* tetragonal lanthanum bismuthide in P4/mmm, no. 123, at p = 3 GPa: TM calculated Eg 0.00 eV [lab value: LaBi (NaCl type, Fm-3m) at ambient pressure: band gap = 0 eV (a metal, no gap)]
* monoclinic BaSbO3 in C2/m, no. 12: mTASK calculated Eg 1.20 eV [lab value: BaSbO3 (breathing-distorted cubic perovskite, Fm-3m): smallest direct gap = 2.54 eV (powder, 300 K, diffuse reflectance spectroscopy)]
* cubic TaCo2 in Fd-3m, no. 227, cell parameters taken from PuCo2: PBEsol calculated Eg 0.00 eV
* ThSi2-type yttrium disilicide in I41/amd, no. 141, ε_biax = +1% in the (110) plane, all other strains zero: MN12-SX calculated Eg 0.00 eV [lab value: unstrained YSi2 (phase not stated): band gap = 0 eV (metallic, no gap)]
* InGa3PSb3 in Amm2, -3% biaxial strain in the (100) plane: PBE0 calculated Eg 1.17 eV
* monoclinic Sr2YScAu4Zn4 in C2/m, no. 12: HISS calculated Eg 0.00 eV
* rhombohedral Mn6Te5S in R32, no. 155: PBEsol+SOC (remark: not the ground state) calculated Eg 0.00 eV
* B2 strontium sulfide: HSE06 calculated Eg 2.73 eV [lab value: SrS (Fm-3m): band gap = 4.1 eV (298 K)]
* rhombohedral TlRhS2 in R3m, no. 160: HSE06 calculated Eg 0.43 eV
* L12 PtNi3 in Pm-3m, no. 221, FM spin arrangement: GW (G₀W₀@PBEsol) calculated Eg 0.00 eV
* rosiaite (lead metaantimonate), +1.5% strain along the [1-100] axis, no transverse cell relaxation: HSE06@PBE calculated Eg 2.99 eV [lab value: PbSb2O6 (P-31m): optical gap = 3.54 eV (taking the edge as indirect, at an unstated temperature, by diffuse reflectance, on a powder)]
* Rb2Na2Ag2SbP in Pm: B1WC calculated Eg 1.42 eV
* orthorhombic MgZnLa2Sn2 in Immm, no. 71: HSE06 calculated Eg 0.00 eV
* tetragonal Y4CGe2 in I4/mmm, no. 139: HSE06 calculated Eg 0.00 eV
* tetragonal diiron carbide in I4/mcm, no. 140, at p = 12 GPa: BLYP calculated Eg 0.00 eV
* tetragonal BaAgAsO4 in P-42c, no. 112: HSE06 calculated Eg 3.67 eV
* monoclinic BeCd3Zn6S10 in Pm, no. 6: r2SCAN calculated Eg 2.11 eV
* tetragonal Cu5Zn4In in P4/mmm, no. 123, +0.8% strain applied along the [110] axis: r2SCAN calculated Eg 0.00 eV
* hafnium indium carbide MAX phase, -3% strain along the [1-100] axis, no transverse cell relaxation: vdW-DF2 calculated Eg 0.00 eV [lab value: unstrained Hf2InC (211 MAX phase, P63/mmc): band gap = 0 eV (a metal, no gap)]
* B2NSb, sheet: PBE0@PBE calculated Eg 1.54 eV
* monoclinic Co3Cu3Sn2 in Pm, no. 6: r2SCAN (remark: doubtful: the cell isn't fully relaxed) calculated Eg 0.00 eV
* triclinic C4Cl4S3 in P-1, no. 2, +1.5% biaxial strain parallel to (001): HSE06+D3 calculated Eg 3.24 eV
* orthorhombic PbHgSe2 in Amm2, no. 38: HSE06 calculated Eg 0.00 eV
* monoclinic YSc2AlN4 in C2/m, no. 12, ε_biax = +2% in the (010) plane, all other strains zero: PBEsol calculated Eg 0.33 eV